cubic Rb2TeBr6: theory against experiment

Band gap: calculated: evGW0, on the r2SCAN+rVV10 structure 3.45 eV; PBE0 3.32 eV; LAK, on the r2SCAN+rVV10 structure 2.08 eV; r2SCAN with spin-orbit coupling, on the r2SCAN+rVV10 structure 1.95 eV; PBE0@PBE 3.35 eV; DFT-LDA 1.58 eV; HISS, on the r2SCAN+rVV10 structure 2.61 eV; DFT (PBE) 2.05 eV; PBE+D3(BJ) 2.05 eV; mTASK, on the r2SCAN+rVV10 structure 2.69 eV; GW (G₀W₀@PBE) 3.21 eV; HSE06+D3 2.41 eV; HSE06 hybrid DFT 2.42 eV; DFT (PBEsol) 1.81 eV | measured: 2.0 eV (optical gap, 300 K, diffuse reflectance); 2.19 eV (optical gap, optical); 2.07 eV (optical gap, powder, UV-visible absorption edge)
Bulk modulus: calculated: DFT (PBEsol) 12.85 GPa; DFT (PBE) 9 GPa; MACE-MPA-0 (machine-learned potential) 9.26 GPa; r2SCAN+rVV10 16.8 GPa | measured: 15.2 GPa (by x-ray diffraction under pressure, on a powder); 15.25 GPa (powder, synchrotron X-ray diffraction to 6.8 GPa)
Lattice constant a: calculated: DFT (PBE) 11.1 Å; r2SCAN meta-GGA 10.86 Å; DFT-LDA 10.43 Å; HSE06 hybrid DFT 11 Å; r2SCAN0 10.84 Å; DFT (PBEsol) 10.71 Å; PBE0 10.99 Å; rVV10 10.76 Å; r2SCAN+rVV10 10.7 Å; MS2 10.87 Å; BEEF-vdW 11.2 Å; PBE+D3 10.78 Å; revPBE+D3 10.84 Å; rev-vdW-DF2 10.74 Å | measured: 10.774 Å (synchrotron powder X-ray diffraction)